We ran DFT (PBE) on the neutral Ge_Si defect in SiGe in P3m1 (supercell of 36 atoms, under silicon-rich conditions) (remark: doubtful: it includes the strain energy of another functional's geometry) and found that its energy of formation is -0.08 eV.

When the S_As defect (site 6 of 7) in In4Al4As7Sb in Pm (sublattice concentration 1/14) is calculated with DFT (PBE), the computed occupied-unoccupied gap is 0.000 eV.

When a (100) slab of GeHfO4 in Cmmm (9.8 Å thick film) is calculated with WC, the CBM depth below vacuum is 7.24 eV.

When Na6O2BrCl in Fm-3m is calculated with PW91, the electron band mass is 0.34 m₀.

When a neutral B vacancy in Ni2B in I4/mcm (24-atom cell) is calculated with r2SCAN meta-GGA, the electronic DOS in a window of about ±0.4 eV centered on the Fermi energy is 0.709 states/eV per atom.

When the Si_Ga defect in Al2InGa3Sb6 in P31m (sublattice concentration 1/9) is calculated with r2SCAN+rVV10 (remark: doubtful), the substitutional energy is 1.36 eV.

We ran PBE0@PBE on Ge4Si3 in Cm and found that its computed largest eigenvalue gap in the neighborhood of the Fermi level is 1.567 eV and its computed occupied-unoccupied gap is 1.567 eV.

When B substituting for C (site 3 of 5) in Si6C5Ge in P1 (1 in 10) is calculated with PET-OMAD-S (machine-learned potential), the substitutional energy is 0.39 eV.

We ran r2SCAN meta-GGA on wilkmanite (Ni3Se4) and found that its cell volume per atom is 16.6 Å3/atom. Measurements on it find a volume of 16.79 Å³/atom (diffraction).

When the neutral V_As defect in Al3PAsSb in P3m1 (24-site supercell, all Δμ = 0 relative to the elemental phases) is calculated with MACE-MPA-0 (machine-learned potential), the energy of formation is 3.28 eV.

We ran r2SCAN meta-GGA on the neutral V_Ga defect (next to 4 As) in Ga5N2As3 in Cm (30-atom host supercell) (remark: doubtful: the moment doesn't fit the electron count, so bands are partly filled on this k-mesh) and found that its total magnetic moment per cell is 0.637 μ_B and its highest spin moment of any atom is 0.069 μ_B.

We ran r2SCAN meta-GGA on a 2D sheet of GaTe and found that its CBM depth below vacuum is 3.71 eV.

When Sc substituting for Zr in ZrO2 in P42/nmc (1 in 8) is calculated with DFT (PBE), the a is 3.639 angstrom, the c is 5.228 angstrom, the mean dopant–neighbour distance over the 4 closest atoms is 2.100 angstrom and the volumetric strain based on volume per atom is -0.104 %.

When the Br_Te defect (site 1 of 3) in MoVSeTe3 in P3m1 (sublattice concentration 1/12) is calculated with r2SCAN+D3(BJ), the substitutional energy is 0.01 eV.

We ran PET-OMAD-S (machine-learned potential) on CaZn2Ge2 in P4/nmm and found that its B0 is 67 GPa.

When a 2D sheet of Bi2OS2 in P4/nmm (2 monolayers) is calculated with HSE06@PBE, the ionization energy is 5.22 eV.